Computed values

Measurements on Pb0.8Sn0.2Se (alloy, Fm-3m) find a highest zone-centre phonon of 49 cm⁻¹ (film, 300 K, infrared reflectance). When the lead tin selenide Pb4SnSe5 in I4/mmm is calculated with MACE-MPA-0 (machine-learned potential) (remark: without LO-TO splitting), the top zone-centre optical mode is 162 cm-1.
When ordered In0.8Al0.2As in I-4m2 is calculated with GGA-PBEsol (remark: without LO-TO splitting), the top zone-centre optical mode is 338 cm-1.
When ordered InSe0.5S0.5 in R3m is calculated with PET-MAD-S 1.6+D3(BJ) (machine-learned potential) (remark: without LO-TO splitting), the top zone-centre optical mode is 279 cm-1.
When HfZr2N3 in I4/mmm is calculated with PET-MAD-S 1.6 (machine-learned potential) (remark: without LO-TO splitting), the top zone-centre optical mode is 492 cm-1.
We ran r2SCAN+D3(BJ)-ATM on ordered Sc0.5In0.5N in P3m1 (remark: without LO-TO splitting) and found that its top zone-centre optical mode is 576 cm-1.
We ran MEAM (force field) on the Co-Cu compound CoCu in Pmmn (remark: without LO-TO splitting) and found that its top zone-centre optical mode is 259 cm-1.
When AlB3N2P2 in Cm is calculated with PET-OMAD-S+D3(BJ) (machine-learned potential) (remark: without LO-TO splitting), the top zone-centre optical mode is 1338 cm-1.
We ran GGA-PBE on the lanthanum nickel tin oxide La2NiSnO6 in P21/c (remark: without LO-TO splitting) and found that its top zone-centre optical mode is 575 cm-1.
When MgZn5O6 in P31m is calculated with rigid-ion Morse (force field) (remark: without LO-TO splitting), the top zone-centre optical mode is 653 cm-1.
When NaTiAsCl in R3m is calculated with LDA (remark: without LO-TO splitting), the top zone-centre optical mode is 305 cm-1.
We ran GGA-PBEsol on the yttrium scandium gallium nitride Y2ScGaN4 in R3m (remark: without LO-TO splitting) and found that its top zone-centre optical mode is 606 cm-1.
When CdHgSeTe in P3m1 is calculated with LDA (remark: without LO-TO splitting), the top zone-centre optical mode is 182 cm-1.